Computed values

compound  space group  system  experiment  method  remark  result
8H-SiC  -  -  SiC (cubic, F-43m): smallest direct gap 6.0 eV (300 K)  GGA-PBE  -  theoretical smallest direct gap 2.857 eV
InGaN2  P-4m2  -  -  GGA-PBEsol  -  volume 13 Å³/atom
B6AlP7  R3m  -  -  GGA-PBE  -  volume 13 Å³/atom
trigonal indium gallium selenide InGa3Se4  P3m1  -  -  PBE+D3(BJ)  -  hole mass (harmonic mean over directions) 0.170 m_e; shear modulus (Hill average) 18.51 GPa; Young's modulus (Hill average) 46.10 GPa; elastic constant C11 83.67 GPa; elastic constant C12 23.82 GPa
NaCl-type CaTe  -  P = 0.5 GPa  CaTe (Fm-3m) at ambient pressure: optical gap 4.1 eV  GW (G0W0 from PBE)  -  theoretical band gap 2.9 eV
GeSb2SeTe3  -  sheet  -  GGA-PBEsol  -  lattice constant a 4.127 Å; mean distance to the nearest neighbour 2.899 Å; height between the outermost atoms 10.85 Å; shortest distance from Sb to its first shell of neighbours 2.962 Å; longest distance from Sb to its first shell of neighbours 3.138 Å
tantalum tungsten telluride TaWTe4  -  2D slab, strained -1.5% along both in-plane axes  -  WC  -  density of states within about 0.2 eV of the Fermi level 0.668 states/eV per atom
Bi2FeAlO6  R3  -1% uniaxial strain along [0001]  -  GGA-PBEsol  not the ground state  volume 12 Å³/atom
tetragonal lanthanum copper molybdenum oxide LaCuMo2O6  P4/mmm  -  -  CHGNet 0.3.0 (machine-learned potential)  doubtful: the cell is unstable against strain in DFT  shear modulus (Hill average) 15.32 GPa; Young's modulus (Hill average) 44.53 GPa; elastic constant C11 173.1 GPa; elastic constant C12 136.0 GPa; elastic constant C13 148.9 GPa; elastic constant C33 250.3 GPa
Cs2RuCl6  Fm-3m  -  -  PET-OMat-S (machine-learned potential)  -  volume 33 Å³/atom
hexagonal indium gallium aluminum oxide In2GaAlO6  P-6m2  +1% isotropic strain within the (0001) plane  -  GGA-PBEsol  -  energy relative to the unstrained cell 2.100 meV/atom; mean in-plane stress, positive in tension 2.863 GPa
trigonal TaReS2Se2  P3m1  -  -  AM05  doubtful: it includes the strain energy of another functional's geometry  formation energy -0.6 eV/atom
orthorhombic CoNiGeSi  Pmc2_1  -3% [001] uniaxial strain  -  GGA-PBEsol  -  volume 12 Å³/atom
TiSi3C4  P3m1  -  -  GGA-PBE  doubtful  electron effective mass 1.19 m_e
Fe5Co4Ni  R-3m  +0.75% biaxial strain in the (0001) plane  -  MACE-MPA-0 (machine-learned potential)  -  energy relative to the unstrained cell 1.751 meV/atom; mean in-plane stress, positive in tension 3.167 GPa
orthorhombic SiGe  Pmma  -  Si0.5Ge0.5 (diamond-type random alloy, Fd-3m): highest zone-centre phonon 490 cm⁻¹ (film, 300 K, Raman scattering)  DFT-LDA  without LO-TO splitting  highest zone-center phonon 491 cm-1